Ba3 Ca2 N6 Si2 (space group C2/c) was studied in r2SCAN, where its calculated band gap equals 1.99 eV.
Within r2SCAN, C2 Mo1 N2 Ta1 Zr4 (space group Pmma) is found to have an energy of formation of -1.20 eV/atom.
Ba2SrCaZr2Nb2O12 (space group R-3) was studied in r2SCAN, where its calculated band gap equals 1.20 eV.
LaTaO4 (space group Pbcm) was studied in HSE06, where its calculated band gap equals 4.20 eV.
B2 C4 Ca1 (space group Amm2) was studied in HSE06, where its energy of formation equals -0.28 eV/atom.
A neutral missing nitrogen atom in B4 C1 K1 N3 (space group P6_3/mmc) (nitrogen-rich environment) was studied in r2SCAN, where its defect formation energy equals 7.35 eV.
Within r2SCAN, Bi1 Li1 Mo1 O6 Sr1(101) surface (space group P2_1) is found to have an ionization energy of 5.70 eV.
Within r2SCAN, Al1 B2 O6 Y1 (space group R-3) is found to have a hole self-trapping energy of 0.95 eV and a depth of the self-trapped hole's level of 2.39 eV.
Se1 Te3 W2(001) surface (space group Cmce) was studied in r2SCAN+rVV10, where its ionization energy equals 4.89 eV.
Within r2SCAN, Ac1 O4 V1 (space group P2_1/c) is found to have a shear modulus of 41 GPa and a Young's modulus of 109 GPa.
Hf1 N2 Te1 Th1 (space group Pmmm) was studied in r2SCAN, where its volume equals 20.6 Å³/atom.
Cs1 K1 Si2 (space group I4_1/acd) was studied in r2SCAN+rVV10, where its net moment equals 0.00 μB/atom.
O28 Pa1 S4 Tc1 Te6 (space group P1) was studied in r2SCAN+rVV10, where its energy of formation equals -1.47 eV/atom.
LiCdAl3As4 (space group P-43m) was studied in DD-RSH-CAM with spin-orbit coupling, where its calculated band gap equals 2.05 eV.
Ge2 S8 Sr9 (space group P2) was studied in r2SCAN, where its energy of formation equals -2.06 eV/atom.
Within HSE06, Al2 Ga2 Mg1 Se6 Te2 Zn1 (space group C2) is found to have a calculated least direct gap of 2.73 eV and a calculated band gap with spin-orbit coupling of 2.56 eV.
Ca13Bi3Se4I9 (space group R3) was studied in r2SCAN, where its bulk modulus equals 25 GPa.
Co1 Lu1 P1 (space group Pnma) was studied in r2SCAN, where its energy of formation equals -1.06 eV/atom.
Within r2SCAN+U, In3 Mn3 O12 Sb1 Ti1 (space group P1) is found to have a bulk modulus of 166 GPa.
Within an estimate of Ce³⁺'s light (PBEsol ΔSCF and a learned potential's force constants, scaled to measurement), C2 Ca1 O6 Zn1 (space group P-4) is found to have an estimated energy of Ce³⁺'s 5d-4f emission of 3.47 eV.
Lu4 O12 Zr3 (space group P-1) was studied in HSE06, where its calculated least direct gap equals 5.97 eV.
Within r2SCAN, C1 In1 Ti1 V1 (space group P6_3mc) is found to have a bulk modulus of 141 GPa.
Within r2SCAN, Hf3Zr5O15 (space group P1) is found to have an energy above competing phases of 56 meV/atom.
Hf1 Se12 Tc1 Ti1 Zr3 (space group P1) was studied in r2SCAN+rVV10, where its density equals 5.85 g/cm³, its energy above competing phases equals 57 meV/atom and its cohesive energy equals 5.10 eV/atom.